Simulation summary

crystal & space group & case & method & remark & volume [A^3/atom] & experiment \\
\hline
Fe4Co3Pt2 & Imm2 & - & r2SCAN meta-GGA & - & 13 & - \\
LaNi4Ga2Al & R-3m & - & HISS & - & 15 & - \\
SrHOCl & P63mc & - & DFT (PBEsol) & - & 18 & - \\
TaAg8 & I4/mmm & external pressure of 4 GPa & MACE-MPA-0 (machine-learned potential) & - & 17 & - \\
C28H12F4N4O2S2 & P-1 & external pressure of 3 GPa & r2SCAN+D3(BJ)-ATM & - & 10 & C28H12F4N4O2S2 (P-1) at ambient pressure: volume 11.58 Å³/atom (298 K, diffraction) \\
Ta5Nb3 & P4/mmm & - & SOGGA & - & 18 & - \\
HfRh6Ga & P4/mmm & - & PET-OMat-S (machine-learned potential) & - & 15 & - \\
SrGa2AsPO7 & R3 & - & HSE06 hybrid DFT & - & 16 & - \\
CdCo3V4O12 & Im-3 & - & DFT (PBEsol) & doubtful & 9 & - \\
Pb5Si4C3 & Pm & at 0.5 GPa & r2SCAN meta-GGA & - & 23 & - \\
Mn3PtPdNi7 & Pmmm & external pressure of 3 GPa & DFT (PBEsol) & - & 12 & - \\
Ti4NiAg & P4/mmm & -1% isotropic strain within the (110) plane & r2SCAN+rVV10 & - & 16 & - \\